DFT results

MnBi2Se2Te2 (space group R-3m); PET-OMat-S+D3(BJ) (machine-learned potential); E_form: -0.27 eV/atom
MgMn6Sn5Ge (space group P6mm); DFT (LDA) (remark: doubtful: it includes the strain energy of another functional's geometry); E_form: 0.21 eV/atom
BaCa2NBi (space group P4/mmm); PET-OMAD-S (machine-learned potential); E_form: -0.94 eV/atom
LaIr2Si2 (space group I4/mmm); DFT-PBEsol (remark: doubtful: it includes the strain energy of another functional's geometry); E_form: -1.07 eV/atom
ordered Sn0.375Ge0.625S0.5Se0.5 (space group Pm), nanosheet, layer number N = 1; r2SCAN+rVV10; E_form: -0.28 eV/atom
ordered Al0.25In0.5Ga0.25P0.75As0.25 (space group P1); DFT-r2SCAN; E_form: -0.47 eV/atom
ordered PbSi1.5Ge0.5 (space group P-6m2); DFT-PBE; E_form: 0.36 eV/atom
ordered Na0.75Li0.25I (space group R-3m); DFT-PBE; E_form: -1.35 eV/atom
PtPdGeSi (space group P21/m); DFT-PBEsol; E_form: -0.60 eV/atom
RhGe (space group Pnma); DFT-PBE; E_form: -0.54 eV/atom; vs measured: formation enthalpy -110 kJ/mol (by direct synthesis calorimetry)
MoW3S12 (space group P4); r2SCAN+D3(BJ); E_form: -0.47 eV/atom
ordered W0.5Mo0.5O3 (space group Pmma); DFT-r2SCAN (remark: doubtful: it includes the strain energy of another functional's geometry); E_form: -2.17 eV/atom